Computed values

HgLi<sub>2</sub>Te<sub>2</sub> (space group I4/mmm)
functional: r2SCAN+D3(BJ)
mean atomic volume: 29.5 Å³ per atom

PtCuSrGe<sub>2</sub> (space group I-4m2)
functional: optPBE-vdW
mean atomic volume: 20.1 Å³ per atom

zinc blende magnesium selenide (space group F-43m)
functional: DFT-LDA
mean atomic volume: 25.3 Å³ per atom

Al<sub>3</sub>GaBAs<sub>5</sub> (space group R3m)
functional: HSE
mean atomic volume: 21.1 Å³ per atom

In<sub>2</sub>YKI<sub>3</sub>Cl<sub>3</sub> (space group P1)
functional: DFT-LDA
remark: doubtful: it relaxed to a cell whose proportions differ from the given one's by over 8%
mean atomic volume: 34.0 Å³ per atom

chalcopyrite cadmium silicon arsenide, ε<sub>biax</sub> = +2% in the (100) plane
functional: HISS
mean atomic volume: 24.1 Å³ per atom

stannite CdCu<sub>2</sub>SiTe<sub>4</sub>, ε<sub>biax</sub> = +1.5% in the (001) plane
functional: r²SCAN
mean atomic volume: 28.3 Å³ per atom

ordered Ga<sub>0.2</sub>Al<sub>0.8</sub>P (space group I-4m2)
functional: r²SCAN
mean atomic volume: 20.5 Å³ per atom

SnHfGe<sub>2</sub>O<sub>8</sub> (space group C2/m)
functional: AM05
mean atomic volume: 11.0 Å³ per atom

InGa5AlAs7 (space group R3m)
functional: GGA-PBEsol
mean atomic volume: 23.4 Å³ per atom

TiWSi (space group I4mm)
functional: optB88-vdW
mean atomic volume: 15.1 Å³ per atom

Zn<sub>3</sub>CaO<sub>4</sub> (space group P-43m)
functional: rigid-ion Morse (force field)
mean atomic volume: 13.1 Å³ per atom

InSbO<sub>2</sub> (space group P6<sub>3</sub>/mmc)
functional: GGA-PBEsol
mean atomic volume: 15.9 Å³ per atom

ordered HgS<sub>0.5</sub>Se<sub>0.25</sub>Te<sub>0.25</sub> (space group Amm2)
functional: HSE
mean atomic volume: 29.1 Å³ per atom

CsNdO2 (space group R-3m), at 8 GPa
functional: SevenNet-0+D3(BJ) (machine-learned potential)
mean atomic volume: 18.4 Å³ per atom
lab value: CsNdO2 (P63/mmc) at ambient pressure: volume = 20.03 Å³/atom (diffraction)

AuFeSr<sub>2</sub>P<sub>2</sub> (space group P-6m2)
functional: GGA-PBEsol
remark: not the ground state
mean atomic volume: 21.4 Å³ per atom

AuYS<sub>2</sub> (space group P2/m)
functional: r²SCAN
mean atomic volume: 23.4 Å³ per atom

AlPtMo<sub>3</sub>Nb<sub>3</sub> (space group R3)
functional: HSE
mean atomic volume: 16.1 Å³ per atom

ZnNaCs<sub>2</sub>F<sub>6</sub> (space group Fm-3m)
functional: AM05
mean atomic volume: 17.0 Å³ per atom

Pb<sub>2</sub>PtRhTi<sub>2</sub> (space group P-6m2)
functional: GGA-PBEsol
mean atomic volume: 17.7 Å³ per atom

SnO<sub>2</sub> (tin dioxide) (space group P3<sub>2</sub>21)
functional: r2SCAN+D3(BJ)-ATM
mean atomic volume: 16.0 Å³ per atom
lab value: SnO2 (P42/mnm): volume = 11.92 Å³/atom (diffraction)

Al4N3As (space group Pmm2)
functional: PET-OMAD-S (machine-learned potential)
mean atomic volume: 12.7 Å³ per atom

NbV2Mo (space group C2)
functional: PET-OMAD-S (machine-learned potential)
mean atomic volume: 14.7 Å³ per atom

WV<sub>4</sub> (space group R-3m)
functional: HSE
mean atomic volume: 13.6 Å³ per atom

La3FeBi (space group R3m), +2% biaxial strain in the (0001) plane
functional: r²SCAN
mean atomic volume: 30.2 Å³ per atom

LuScV2O8 (space group I-4m2)
functional: MS0
mean atomic volume: 12.4 Å³ per atom

La<sub>2</sub>GeCN<sub>4</sub>F<sub>2</sub> (space group C2/m)
functional: r²SCAN
mean atomic volume: 14.8 Å³ per atom

Sc2O2Se (space group P-3m1)
functional: GGA-PBEsol
mean atomic volume: 14.0 Å³ per atom

rock-salt NbC (space group Fm-3m), +2% biaxial strain in the (110) plane
functional: GGA-PBEsol
mean atomic volume: 11.3 Å³ per atom
lab value: unstrained NbC (Fm-3m): volume = 11.16 Å³/atom (diffraction)

Nb<sub>2</sub>HfO<sub>7</sub> (space group Pa-3)
functional: PET-OMAD-S+D3(BJ) (machine-learned potential)
mean atomic volume: 19.0 Å³ per atom

Sr3GeO (space group Imma)
functional: HSE
mean atomic volume: 25.8 Å³ per atom
lab value: Sr3GeO (Pnma): volume = 25.73 Å³/atom (diffraction)

Ti2Te5S (space group Pm)
functional: rVV10
mean atomic volume: 26.9 Å³ per atom